Task: estimate the r2SCAN+U+rVV10 result for RbCuScBr6 (P1).
Answer: maximum integrated spin magnetization within an atomic sphere 0.48 Bohr magnetons

Task: estimate the r2SCAN+rVV10 result for tetragonal UCl4F (I4/m).
Answer: maximum integrated spin magnetization within an atomic sphere 1.00 Bohr magnetons

Task: estimate the r2SCAN+U+rVV10 result for tetragonal Tl4MnBr6 (P4/mnc).
Answer: maximum integrated spin magnetization within an atomic sphere 4.53 Bohr magnetons, average spin splitting in the highest 1 eV of occupied states 0.009 eV, avg. spin splitting (CBM to CBM + 1 eV) 0.011 eV and energy by which the best altermagnetic configuration is favored over the best non-altermagnetic one 0.1 meV per magnetic atom

Task: estimate the DFT (r2SCAN) result for Ba2ScTcO6 (C2/m).
Answer: maximum integrated spin magnetization within an atomic sphere 1.36 Bohr magnetons

Q: What does r2SCAN+U give for CuZnGe2O6 (C2/c)?
A: The maximum integrated spin magnetization within an atomic sphere is 0.75 Bohr magnetons.

Q: What does DFT (r2SCAN) give for tetragonal Ti2MnIr2CuGa2 (P-4m2)?
A: The maximum integrated spin magnetization within an atomic sphere is 3.45 Bohr magnetons.

Q: What does DFT (r2SCAN) give for MgRh2IrO6 (R3)?
A: The maximum integrated spin magnetization within an atomic sphere is 0.39 Bohr magnetons.

Q: What does DFT (r2SCAN) give for triclinic Fe2Rh7Pt2 (P-1)?
A: The maximum integrated spin magnetization within an atomic sphere is 3.38 Bohr magnetons.

Q: What does DFT (r2SCAN) give for monoclinic Ti6Pt5Ga (C2/m)?
A: The maximum integrated spin magnetization within an atomic sphere is 0.65 Bohr magnetons and the energy by which the best altermagnetic configuration is favored over the best non-altermagnetic one is -41 meV per magnetic atom.

Task: estimate the DFT (r2SCAN) result for tetragonal SrVH2O (I4/mcm).
Answer: maximum integrated spin magnetization within an atomic sphere 1.77 Bohr magnetons, average spin splitting in the highest 1 eV of occupied states 0.001 eV, avg. spin splitting (CBM to CBM + 1 eV) 0.037 eV and energy by which the best altermagnetic configuration is favored over the best non-altermagnetic one 63 meV per magnetic atom

Task: estimate the r2SCAN+U result for Sr4Fe4O11 (Cmmm).
Answer: maximum integrated spin magnetization within an atomic sphere 3.84 Bohr magnetons and energy by which the best altermagnetic configuration is favored over the best non-altermagnetic one -19 meV per magnetic atom
When Sr4Fe4O11 (Cmmm) is measured, the ordered moment is 3.55 μB (for Fe, the largest, as the other Fe site stays paramagnetic).

Q: What does DFT (r2SCAN) give for orthorhombic Ca3MnN3 (Cmcm)?
A: The maximum integrated spin magnetization within an atomic sphere is 1.56 Bohr magnetons.

Q: What does r2SCAN+U+rVV10 give for monoclinic CdMnInCl5 (C2/c)?
A: The maximum integrated spin magnetization within an atomic sphere is 4.34 Bohr magnetons.

Q: What does DFT (r2SCAN) give for cubic V3Fe (Pm-3n)?
A: The maximum integrated spin magnetization within an atomic sphere is 1.62 Bohr magnetons.

Q: What does r2SCAN+U give for monoclinic Sr2NpO5 (C2/c)?
A: The maximum integrated spin magnetization within an atomic sphere is 0.99 Bohr magnetons and the energy by which the best altermagnetic configuration is favored over the best non-altermagnetic one is -0.3 meV per magnetic atom.

Q: What does r2SCAN+U give for PbNi2F6 (P-31m)?
A: The maximum integrated spin magnetization within an atomic sphere is 1.75 Bohr magnetons.

Task: estimate the DFT (r2SCAN) result for monoclinic MnSiB (P21/m).
Answer: maximum integrated spin magnetization within an atomic sphere 0.58 Bohr magnetons

Task: estimate the r2SCAN+U result for monoclinic Cs2Np2O7 (C2/m).
Answer: maximum integrated spin magnetization within an atomic sphere 0.86 Bohr magnetons

Q: What does r2SCAN+U give for monoclinic K2CeMnO4 (P2/m)?
A: The maximum integrated spin magnetization within an atomic sphere is 4.30 Bohr magnetons.

Task: estimate the r2SCAN+U result for monoclinic Cu2Ru3O8 (C2/m).
Answer: maximum integrated spin magnetization within an atomic sphere 1.08 Bohr magnetons

Q: What does DFT (r2SCAN) give for hexagonal TiCoGe (P-62m)?
A: The maximum integrated spin magnetization within an atomic sphere is 1.09 Bohr magnetons, the average spin splitting in the highest 1 eV of occupied states is 0.004 eV, the avg. spin splitting (CBM to CBM + 1 eV) is 0.007 eV, the maximum spin polarisation of the current is 0.0 % and the energy by which the best altermagnetic configuration is favored over the best non-altermagnetic one is 3.0 meV per magnetic atom.

Q: What does r2SCAN+U give for CuCrRuO6 (Cc)?
A: The maximum integrated spin magnetization within an atomic sphere is 1.60 Bohr magnetons, the average spin splitting in the highest 1 eV of occupied states is 0.025 eV, the avg. spin splitting (CBM to CBM + 1 eV) is 0.058 eV and the energy by which the best altermagnetic configuration is favored over the best non-altermagnetic one is 0.2 meV per magnetic atom.

Task: estimate the DFT (r2SCAN) result for cubic MnPt6In (Fm-3m).
Answer: maximum integrated spin magnetization within an atomic sphere 4.19 Bohr magnetons

Q: What does r2SCAN+rVV10 give for monoclinic V2WS6 (C2/m)?
A: The maximum integrated spin magnetization within an atomic sphere is 0.86 Bohr magnetons.